Calculated properties

## In<sub>5</sub>AlAs<sub>6</sub> (space group P31m)
N12-SX results
computed E<sub>g</sub>^dir: 0.905 eV

## (11-20) Na<sub>4</sub>AgI<sub>5</sub> surface (space group R-3m), 8.9 Å thick film
DFT-LDA results
computed E<sub>g</sub>^dir: 2.727 eV

## Mg<sub>2</sub>CdHgSe<sub>4</sub> (space group P3m1)
DFT-LDA results
computed E<sub>g</sub>^dir: 0.330 eV

## (001) Gd2S3-type yttrium sesquioxide surface (space group Pnma), 12.8 Å thick film
HSEsol results
computed E<sub>g</sub>^dir: 4.028 eV
expt.: bulk Y2O3 (Ia-3): band gap 5.6 eV (approximate)

## CaAg2GeF8 (space group Cmmm), (010) surface, 11.4 Å film
HSE results
computed E<sub>g</sub>^dir: 3.968 eV

## (001) NaSO<sub>4</sub> surface (space group P-1), 11.5 Å thick film
SOGGA results
computed E<sub>g</sub>^dir: 4.339 eV

## K<sub>2</sub>CdSnS<sub>4</sub> (space group C2)
HISS results
computed E<sub>g</sub>^dir: 3.495 eV

## Ca<sub>2</sub>ZnNAs (space group P2<sub>1</sub>/m)
HSE results
computed E<sub>g</sub>^dir: 1.649 eV

## copper silver sulfide (space group Pnma)
BLYP+D3 results
computed E<sub>g</sub>^dir: 0.599 eV
expt.: AgCuS (room-temperature orthorhombic (beta), Cmc21): band gap 1.25 eV (powder, 300 K, diffuse reflectance)

## BaNiAuP (space group P4/nmm), (100) surface, 3.9 Å film
r²SCAN results
computed E<sub>g</sub>^dir: 0.525 eV

## (010) BaCaSn surface (space group Pnma), 10.5 Å thick film
HSE results
computed E<sub>g</sub>^dir: 0.726 eV

## (010) InBNP surface (space group Cm), 6.0 Å thick film
r²SCAN results
computed E<sub>g</sub>^dir: 1.209 eV

## Ag<sub>2</sub>GeTe<sub>3</sub> (space group Cmc2<sub>1</sub>)
HSE results
computed E<sub>g</sub>^dir: 0.725 eV

## LiTaCoGa (space group F-43m)
DFT-LDA results
computed E<sub>g</sub>^dir: 1.385 eV

## strontium hydride iodide (space group P4/nmm)
HSE06+D3 results
computed E<sub>g</sub>^dir: 4.427 eV

## (010) NaLi<sub>2</sub>AsO<sub>4</sub> surface (space group Pmn2<sub>1</sub>), 10.4 Å thick film
HISS results
computed E<sub>g</sub>^dir: 6.860 eV

## (010) Cs<sub>2</sub>AuCuSe<sub>2</sub> surface (space group C2/m), 10.8 Å thick film
r²SCAN results
computed E<sub>g</sub>^dir: 1.197 eV

## InGaAl3Sb5 (space group R3m)
HSE results
computed E<sub>g</sub>^dir: 0.804 eV

## CoTeI (space group C2/m), two-dimensional (2D) nanosheet, 2-layer
rVV10 results
computed E<sub>g</sub>^dir: 0.557 eV

## (001) thallium(I) astatide surface (space group Fm-3m), 14.0 Å thick film
HSE results
computed E<sub>g</sub>^dir: 2.624 eV

## PtSe<sub>2</sub>Br<sub>2</sub> (space group C2/m)
HSE06+D3 results
computed E<sub>g</sub>^dir: 1.528 eV

## (100) Ga<sub>3</sub>Al<sub>2</sub>N<sub>2</sub>P<sub>3</sub> surface (space group I-4m2), 5.4 Å thick film
GGA-PBEsol results
remark: doubtful: the gap is so narrow that the bands may be crossed or inverted
computed E<sub>g</sub>^dir: 0.117 eV

## Zr<sub>2</sub>N<sub>2</sub>Se (space group P6<sub>3</sub>/mmc)
HISS results
computed E<sub>g</sub>^dir: 2.959 eV

## Y2Zr2O7 (space group C2/m), (010) surface, 4.7 Å film
DFT-LDA results
computed E<sub>g</sub>^dir: 3.213 eV

## (010) SrCa<sub>2</sub>Te<sub>3</sub> surface (space group Immm), 16.1 Å thick film
HSE03 results
computed E<sub>g</sub>^dir: 2.331 eV

## PbN3Br(010) (space group Pnma), 4.2 Å thick film
HSE results
computed E<sub>g</sub>^dir: 3.903 eV

## H3OBr (space group R3m)
r2SCAN+D3(BJ) results
computed E<sub>g</sub>^dir: 5.016 eV

## lutetium sesquioxide (space group R-3c)
HISS results
computed E<sub>g</sub>^dir: 6.703 eV
expt.: Lu2O3 (cubic, Ia-3): band gap 5.8 eV

## CaTlTeI (space group R3m)
HISS results
computed E<sub>g</sub>^dir: 3.206 eV
hole effective mass m<sub>h</sub>* harmonically averaged over directions: 0.439 m_0

## diindium trisulfide (space group P2<sub>1</sub>/m)
DFT-LDA results
computed E<sub>g</sub>^dir: 1.054 eV
expt.: In2S3 (β, tetragonal, spinel type, I41/amd): smallest direct gap 2.03 eV

## (100) BaAl<sub>2</sub>Te<sub>4</sub> surface (space group P4/nbm), 4.2 Å thick film
evGW0@r2SCAN results
computed E<sub>g</sub>^dir: 4.830 eV

## ordered In<sub>0.25</sub>Ga<sub>0.75</sub>Se (space group Cm), two-dimensional (2D) nanosheet, 2-layer
HSE06+D3 results
computed E<sub>g</sub>^dir: 2.262 eV